r2SCANh predicts that orthorhombic Rb₂Zn₅As₄ (Cmcm) has a calculated band gap of 1.1 eV.
r2SCAN meta-GGA gives the hexagonal HgHf₄N₃ (101̄0) surface (P6₃/mmc) a work function of 3.4 eV.
r2SCAN meta-GGA gives tetragonal TlLaTe₄ (P4/nbm) a density of 6.59 g/cm³, an energy above competing phases of 5 meV/atom and a cohesive energy of 3.43 eV/atom.
HSE06 hybrid DFT gives monoclinic Ag₂HgSnSe₂S₂ (Pc) a formation energy of -0.3 eV per atom.
HSE06 hybrid DFT gives double perovskite BYNO a calculated least direct gap of 4.50 eV and a calculated band gap with spin-orbit coupling of 4.48 eV. In experiments on Ba2YNbO6 (Fm-3m), the band gap is 3.8 eV (powder, diffuse reflectance).
r2SCAN meta-GGA gives HfZr7 (P-6m2) a bulk modulus of 97 GPa.
r2SCAN+rVV10 gives monoclinic bismuth selenide (C2/m) a volume of 29 Å³ per atom. Experiment gives Bi2Se3 (R-3m) a volume of 28.38 Å³/atom (diffraction).
r2SCAN+rVV10 gives the tetragonal AgHg₂BSe₄ (103) surface (I4̄) a surface energy of 0.4 J/m².